Simulation summary

rhombohedral PbSiC2 (R3m), neutral Li interstitial defect (Li_i), under -1% of biaxial strain in the (0001) plane (on the ordered crystal's own axes), 28-atom cell, from the pure elements
functional: GGA-PBE
remark: doubtful
formation energy: 0.71 eV

monoclinic NbTaPdS6 (Cm), isolated sheet, 1 layer
functional: r2SCAN+D3(BJ)
work function φ: 5.68 eV

rhombohedral Ge3Si (R3m), Bi incorporated on the Ge sublattice (Bi_Ge) (next to 4 Ge), 1 in 21
functional: GGA-PBEsol
remark: doubtful: it includes the strain energy of another functional's geometry
energy of substitution: 1.31 eV

orthorhombic Mo2WSi6 (C222)
functional: PET-OMAD-S (machine-learned potential)
remark: without LO-TO splitting
highest Γ-point phonon frequency: 409 cm-1

tetragonal Al7Ni6Ru (P4/mmm)
functional: MACE-MPA-0 (machine-learned potential)
K0: 172 GPa

(11-20)-oriented trigonal GaInPSb surface (P3m1), 6.3 Å film
functional: r²SCAN
remark: doubtful: it includes the strain energy of another functional's geometry
surface energy per unit area: 0.34 J m-2

Zr3VN4 (P4/mmm), Pb substituting for V, 1 in 4
functional: GGA-PBE
unit cell dimension a: 4.572 angstrom
c-axis length: 4.583 angstrom
mean dopant-site bond length (CN = 6): 2.495 angstrom
per-atom volume change ΔV/V0: 3.472 %

rhombohedral SnSb2Te4 (R-3m), isolated sheet, 2 layers
functional: HSEsol
CBM depth below vacuum: 4.44 eV

tetragonal Pb2SSe (P4/mmm)
functional: PET-OMAD-S (machine-learned potential)
volume: 27.1 Å³ per atom

monoclinic GaAlInN3 (Cm)
functional: PET-OMAD-S (machine-learned potential)
formation energy from the elements: -0.67 eV atom⁻¹

hexagonal PdMnSi (P-62m)
functional: DFT-LDA
volume: 13.2 Å³ per atom

CuInSe2 (R3m)
functional: PET-MAD-S 1.6 (machine-learned potential)
G_VRH: 19.61 GPa
Hill-averaged Young's modulus: 52.59 GPa
elastic modulus C11: 95.73 GPa
elastic modulus C12: 45.40 GPa
elastic modulus C13: 29.86 GPa
elastic modulus C33: 94.95 GPa
expt.: CuInSe2 (I-42d): shear modulus = 21.81 GPa (polycrystal, 295 K, from pulse-echo speeds of sound); CuInSe2 (chalcopyrite, I-42d): Young's modulus = 68.8 GPa (ultrasound)